Computed values

compound	symmetry	case	theory	remark	result	measured
tetragonal InRh₂Hf₂	P4/mbm, no. 127	(100) slab, 11.3 Å thick film	PET-MAD-S 1.6 (machine-learned potential)	-	surface energy σ 1.90 J m⁻²	-
Fe₂Ge	-	(110)-oriented film, thickness of about 11 Å, with substitution of the outermost Fe by Ru	PBEsol	-	work function φ 4.53 eV	-
SrMg3SnN4	Cm	neutral Mg vacancy (site 3 of 3), 27-atom cell, from the pure elements	HSE06	doubtful: it includes the strain energy of another functional's geometry	formation energy E_f 6.34 eV	-
rhombohedral Y₂CI₂	R3̄m, no. 166	-	PET-OMAD-S+D3(BJ) (machine-learned potential)	-	bulk elastic modulus 43 GPa	-
tetragonal Cu₆Sr₂As₅	I4/mmm, no. 139	-	PBEsol	-	DOS within ~0.4 eV of EF 0.314 states/eV per atom	-
BaPdInSn2	-	(100) film, about 10 Å thick (on the ordered crystal's own axes), with Cd for the outermost In	HSE12s+SOC	-	work function φ 3.62 eV	-
trigonal IrBaSbO₆	P312, no. 149	(112̄0) slab, 10.6 Å thick film	GAM	doubtful: it includes the strain energy of another functional's geometry	surface energy σ 0.71 J m⁻²	-
rhombohedral Mn₃Sb₂	R3̄m, no. 166	(101̄1) slab, 9.0 Å thick film	PBEsol+DMFT	-	largest long-lived d-shell local moment in the paramagnetic state 3.227 μ_B; largest instantaneous d-electron local moment 3.446 μ_B	-
WMoPtAl9	P312	-	PBEsol	-	DOS within ~0.4 eV of EF 0.470 states/eV per atom	-
monoclinic MnMgF₄	P2₁/c, no. 14	O substitutional on F (next to 1 Mg and 2 Mn), 1 in every 24 substituted	r²SCAN+rVV10	-	total spin magnetic moment of the cell 1 μ_B; maximum atom-resolved spin moment 4.406 μ_B	-
tetragonal Sn₃Pd₄SrBa₂	P4̄m2, no. 115	neutral Sn-site vacancy (5-fold site), supercell size: 30 atoms	HSE06	-	DOS within ~0.4 eV of EF 0.466 states/eV per atom	-
AgSnBi	R-3m	(11-20) surface, 9.0 Å film	r²SCAN+SOC	doubtful: it includes the strain energy of another functional's geometry	surface energy σ 0.48 J m⁻²	-
monoclinic Ir₂Ba₂BGe₂	C2/m, no. 12	(010) slab, 4.3 Å thick film	PBEsol	-	surface energy σ 1.12 J m⁻²	-
monoclinic Al₃In₄As₂Sb₅	Cm, no. 8	Pb substitutional on In (site 3 of 4), 1 in every 12 substituted	PBEsol	doubtful	total spin magnetic moment of the cell 0.395 μ_B; maximum atom-resolved spin moment 0.041 μ_B	-
rhombohedral SnSrNa₂Cl₆	R3, no. 146	neutral Sr-on-Na antisite defect (site 1 of 2), supercell size: 30 atoms	r2SCAN	-	calculated maximum gap around the Fermi energy 2.134 eV; calculated energy gap between occupied and unoccupied states 1.273 eV	-
BaZnBiSb	C2/m	neutral Sb-on-Bi antisite, 32-atom cell, from the pure elements	HSE06	doubtful: it includes the strain energy of another functional's geometry	formation energy E_f -0.10 eV	-
MoSi7C8	I-4m2	neutral C-on-Si antisite (site 2 of 2), 32-atom cell	PBEsol	doubtful	DOS within ~0.4 eV of EF 0.216 states/eV per atom; total spin magnetic moment of the cell 0.027 μ_B; maximum atom-resolved spin moment 0.686 μ_B	-
orthorhombic SnAg₂SSe₂	Cmc2₁, no. 36	(010) slab, 7.2 Å thick film	HSE06	-	surface energy σ 0.14 J m⁻²	-
Pt₂HfS₃Se₃	-	nanosheet	PBEsol	doubtful	ionization energy 5.49 eV	-
MnIrCoGe	F-43m	Sn substituting for Ge, 12.5% Sn	PBEsol	-	a 5.910 Å; average bond length at the dopant site (8 nearest neighbors) 2.633 Å; relative change in volume per atom 1.500 %	-
tetragonal strontium titanate	-	-	HSEsol	-	calculated maximum gap around the Fermi energy 3.399 eV; calculated energy gap between occupied and unoccupied states 3.399 eV	band gap = 3.2 eV (single crystal, 4.2 K, spectroscopic ellipsometry)
rhombohedral rubidium tin trichloride (RbSnCl₃)	R3̄, no. 148	Tl substitutional on Sn, 25% Tl-doped	r²SCAN+D3(BJ)	-	total spin magnetic moment of the cell 1 μ_B; maximum atom-resolved spin moment 0.299 μ_B	-
IrSnTe4	C2/m	(010) surface, 8.2 Å film	PBEsol	-	DOS within ~0.2 eV of EF 0.568 states/eV per atom	-
BaSc4Al5	P4/mmm	(110) surface, 9.8 Å film	HSE03	-	DOS within ~0.2 eV of EF 0.525 states/eV per atom	-